Simulation summary

rhombohedral MgCdSn₂O₆ in R3, neutral Mg-on-Cd antisite, 40-atom cell
functional: DFT-LDA
calculated largest energy gap near the Fermi level: 1.456 eV
calculated electronic gap between occupied and empty levels: 1.456 eV

trigonal Hf₂Nb₃WN₆ in P3m1, Ta dopant on a Nb site (site 1 of 3), 8.33% Ta
functional: r2SCAN meta-GGA
near-Fermi-level density of states (DOS, window half-width ≈ 0.4 eV): 0.295 states/eV per atom

hexagonal ordered NiP₀.₅As₀.₅ in P-6m2, (11-20) facet, 7.0 Å film
functional: r2SCAN meta-GGA
electron work function: 5.18 eV

Ru, (0001) film, about 9 Å thick, with Pd for the outermost Ru
functional: DFT (PBEsol)
near-Fermi-level density of states (DOS, window half-width ≈ 0.2 eV): 1.073 states/eV per atom

MgZnF4 in Cmmm, (100) surface, 6.7 Å film
functional: DFT (PBE)
electron affinity (EA): 4.82 eV

orthorhombic HfMoSi in Pnma, (100) facet, 10.4 Å film
functional: WC
near-Fermi-level density of states (DOS, window half-width ≈ 0.2 eV): 0.646 states/eV per atom

hexagonal Ti₂AlN in P6₃/mmc, Pb dopant on an Al site, 1 in 8
functional: DFT (PBE)
near-Fermi-level density of states (DOS, window half-width ≈ 0.4 eV): 0.464 states/eV per atom

AgCuAl in P3m1, (11-20) surface, 5.6 Å film
functional: EAM (force field)
surface formation energy: 1.28 J m⁻²

trigonal AuInTe₂ in P3m1
functional: PET-OMat-S (machine-learned potential)
softest optical mode frequency at q = 0 (negative if unstable): 21.49 cm-1

C49 TiSi₂ in Cmcm, (001) facet, 8.9 Å film
functional: r2SCAN meta-GGA
electron work function: 4.55 eV
measured: TiSi2 (Fddd): work function 4 eV (approximate mid-value of reported values)

trigonal ordered HfS₀.₅Se₁.₅ in P3m1, neutral Se-on-S antisite, under -2% of biaxial strain in the (0001) plane, 24-atom cell
functional: DFT (PBE)
calculated electronic gap between occupied and empty levels: 0.000 eV

tetragonal ordered Cu₂Sb₀.₇₅As₀.₂₅ in P4mm, neutral As-on-Sb antisite (site 3 of 3), 24-atom cell, from the pure elements
functional: PET-MAD-S 1.6 (machine-learned potential)
energy of formation: -0.10 eV

Hf2S2SeTe, sheet
functional: DFT (PBE)
ionization potential (IP): 4.89 eV

orthorhombic Al₂BN₃ in Cmc2₁
functional: MACE-MPA-0+D3(BJ) (machine-learned potential)
enthalpy of mixing ΔH_mix from the P63mc end members AlN and BN: 179.6 meV atom⁻¹

C40 NbSi₂ in P6₄22, (0001) facet, 4.4 Å film
functional: DFT (PBE)
remark: doubtful: it includes the strain energy of another functional's geometry
surface formation energy: 2.11 J m⁻²

tetragonal CuCd₂GaSe₄ in I-42m, Pb dopant on a Ga site, 1 in 4
functional: DFT (PBE)
a-axis length: 5.962 Å
unit-cell parameter c: 12.04 Å
average distance from the dopant site to its 4 nearest neighbors: 2.814 Å
atomic volume change ΔΩ/Ω_0: 2.772 %

trigonal ordered GaTe₀.₅Se₀.₅ in P-3m1
functional: r2SCAN+D3(BJ)
calculated E_g^dir: 0.826 eV
measured: GaTe0.5Se0.5 (alloy, monoclinic, C2/m): band gap 1.8 eV (nanostructure, photoluminescence)

monoclinic K₂NiAs₂ in C2/c, Pd dopant on a Ni site, 1 in 6
functional: DFT (PBE)
a-axis length: 6.617 Å
lattice parameter b: 14.21 Å
unit-cell parameter c: 5.835 Å
average distance from the dopant site to its 4 nearest neighbors: 2.535 Å
atomic volume change ΔΩ/Ω_0: 1.278 %

trigonal ordered Sn₀.₂₅Si₀.₂₅Ge₀.₅ in P3m1, (11-20) facet, 8.2 Å film, hydrogen-capped
functional: DFT (PBEsol)
calculated band-gap energy: 1.29 eV

orthorhombic TiTaSi₄ in F222
functional: DFT (PBE)
mean atomic volume: 14.4 Å³ per atom

trigonal Ge₂Sb₂Se₅ in P-3m1, isolated sheet, 2 layers
functional: rev-vdW-DF2
electron affinity (EA): 4.91 eV

orthorhombic ZrO₂ in Pca2₁
functional: DFT (PBEsol)
formation energy from the elements: -3.53 eV per atom
measured: ZrO2 (baddeleyite, P21/c): formation enthalpy -258.2 kcal/mol, or -3.732 eV/atom

monoclinic B₆P₅As in Cm
functional: HSE06@PBE
calculated largest energy gap near the Fermi level: 1.875 eV
calculated electronic gap between occupied and empty levels: 1.875 eV

tetragonal NbN in I4₁md
functional: RPBE
calculated band-gap energy: 0.35 eV
measured: NbN (δ, cubic, Fm-3m): band gap 0 eV (a metal, no gap)

cubic C in Fd-3m, (111) facet, 8.2 Å film, hydrogen-capped
functional: DFT (PBEsol)
ionization potential (IP): 3.70 eV

wurtzite Si₀.₅Ge₀.₅, (10-10) facet, 10.1 Å film, hydrogen-capped
functional: DFT (PBE)
calculated band-gap energy: 0.83 eV
measured: Si0.5Ge0.5 (alloy, amorphous): optical gap 1.45 eV (film, hydrogenated a-Si,Ge:H, about 50 at.% Ge, glow discharge, Tauc plot)

CuGaTe2 in R-3m, (11-20) surface, 8.1 Å film
functional: DFT (PBEsol)
electron work function: 4.69 eV

3C-Ag, (001) facet, 6.2 Å film
functional: DFT (PBE)
near-Fermi-level density of states (DOS, window half-width ≈ 0.2 eV): 0.363 states/eV per atom

monoclinic ThTe₂I₂ in C2/m, isolated sheet, 1 layer
functional: r2SCAN+D3(BJ)
ionization potential (IP): 5.73 eV

TiOsP in P31m, neutral Os vacancy, 27-atom cell, from the pure elements
functional: MACE-MPA-0 (machine-learned potential)
energy of formation: 0.90 eV

anhydrite (CaSO₄), (100) facet, 10.5 Å film
functional: SevenNet-0 (machine-learned potential)
surface formation energy: 0.24 J m⁻²

monoclinic NaInW₂O₈ in P2, neutral missing O atom (site 4 of 4), 24-atom cell, from the pure elements
functional: r2SCAN meta-GGA
energy of formation: 5.45 eV